Simulation summary

Q: What does PBEsol give for C54-TiSi2?
A: The volume is 13.8 Å³ per atom.
Experiment gives TiSi2 (Fddd) a volume of 14.14 Å³/atom (diffraction).

Q: What does r2SCAN give for zincblende Si0.5Ge0.5?
A: The volume is 21.5 Å³ per atom.

Q: What does LDA give for AlBNP [P3m1, No. 156] (-2% biaxial strain parallel to (0001))?
A: The volume is 10.8 Å³ per atom.

Q: What does PBE+D3(BJ) give for TaMo3S8 [Pmm2, No. 25]?
A: The volume is 17.6 Å³ per atom.

Task: estimate the GFN1-xTB (tight binding) result for Ge3Si [P3m1] (-1.5% biaxial strain in the (0001) plane).
Answer: volume 23.2 Å³ per atom

Q: What does MACE-MPA-0 (machine-learned potential) give for ordered Hf0.5Zr0.5O2 [Pc, No. 7]?
A: The volume is 11.5 Å³ per atom.

Task: estimate the rigid-ion Morse (force field) result for cubic perovskite CaTiO3 (at 8 GPa).
Answer: volume 10.9 Å³ per atom
In experiments on CaTiO3 (Pnma) at ambient pressure, the volume is 11.17 Å³/atom (diffraction).

Q: What does r2SCAN+rVV10 give for ordered Sn0.4Ge0.2Si0.4 [Imm2, No. 44]?
A: The volume is 26.0 Å³ per atom.